Calculated properties

Crystal & Space group & System & lab value & Theory & Remark & Result \\
\hline
Fe$_3$In & P6$_3$/mmc, #194 & neutral iron antisite on the indium site, 24-atom cell, In-rich & - & r2SCAN meta-GGA & - & defect formation energy 0.70 eV \\
(010)-oriented O$_5$TiW surface & Cm, #8 & 5.7 Å film & - & DFT (PBEsol) & - & ionization energy 7.00 eV \\
NiAgCu2 & I4/mmm & - & - & HSE06 hybrid DFT & - & computed band gap 0.00 eV \\
(010)-oriented ordered Mg$_{0.5}$Hg$_{0.5}$S surface & Pmc2$_1$, #26 & 14.0 Å film & - & HSEsol & doubtful: it includes the strain energy of another functional's geometry & surface energy 0.27 J/m2 \\
Ag$_3$PS$_4$ & Pmn2$_1$, #31 & - & volume 21.32 Å³/atom (diffraction) & DFT (PBEsol) & - & volume 20.7 Å³/atom \\
PdPtSn$_4$ & P4/mmm, #123 & neutral tin antisite on the platinum site, 24-atom cell, from the pure elements & - & MACE-MPA-0 (machine-learned potential) & - & defect formation energy 2.30 eV \\
(001)-oriented Al$_4$Cu$_2$Ti$_3$ surface & C2/m, #12 & 13.5 Å film & - & DFT (PBEsol) & - & surface energy 1.82 J/m2 \\
Cl$_6$Mg$_2$Mn & - & oxygen replacing chlorine (next to 1 Mg and 2 Mn) in a sheet, 1 in 18 & - & vdW-DF-cx & - & net spin moment of the cell 14 μB; largest spin moment on one atom 4.496 μB \\
BiRhSr & P2$_1$/m, #11 & - & - & HSE06 hybrid DFT & doubtful & computed band gap 0.23 eV \\
CoFeNi$_4$Pt$_3$ & Cm, #8 & - & - & r2SCAN meta-GGA & - & Poisson's ratio (Hill average) 0.317; longitudinal speed of sound in a polycrystal 5.008 km/s; transverse speed of sound in a polycrystal 2.594 km/s; elastic Debye temperature 372.5 K \\
ordered Mg$_{0.25}$Hg$_{0.75}$Te & Pmn2$_1$, #31 & neutral tellurium antisite on the mercury site (site 2 of 2), 32-atom cell & - & evGW0@PBEsol & - & computed widest gap near the Fermi level 0.644 eV; computed gap between filled and empty levels 0.644 eV \\
CdAs2 & P41212 & (001) surface, 20.6 Å film & - & WC & - & computed smallest direct gap 0.967 eV \\
Mg3ZnAl3Ge2 & P-62m & (10-10) surface, 11.7 Å film & - & r2SCAN meta-GGA & - & work function 3.71 eV \\
(10$\bar{1}$0)-oriented MgPtSc surface & P$\bar{6}$2m, #189 & 12.3 Å film & - & HSE06 hybrid DFT & - & density of states within about 0.2 eV of the Fermi level 0.569 states/eV per atom \\
ordered Zr$_{0.5}$Ti$_{1.5}$Mn & P4/mmm, #123 & - & - & DFT (PBEsol) & - & elastic constant C33 196.1 GPa; elastic constant C44 25.62 GPa; Poisson's ratio (Hill average) 0.368 \\
layered antiperovskite Br$_3$Li$_7$O$_2$ & - & neutral vacancy on the bromine sublattice (12-fold site), 24-atom cell, from the pure elements & - & r2SCAN+D3(BJ)-ATM & - & defect formation energy 4.55 eV \\